First-principles data

formula	symmetry	system	functional	result	measured
U-Ga compound UGa	P$\bar{6}$m2, #187	-	PBEsol	volume 18.2 Å³/atom	UGa (Cmcm): volume 21.03 Å³/atom (diffraction)
TiCoSi	F-43m	-	SevenNet-l3i5 (machine-learned potential)	volume 14.2 Å³/atom	-
BaSiP2O8	C2/m	-2.4% biaxial strain in the (001) plane	PBEsol	electron effective mass 0.52 m_e	-
manganese tribromide	R$\bar{3}$, #148	spins alternating (0001) planes	rev-vdW-DF2	largest spin moment on one atom 3.702 μB; energy relative to the ferromagnetic start 25.03 meV per Mn atom	-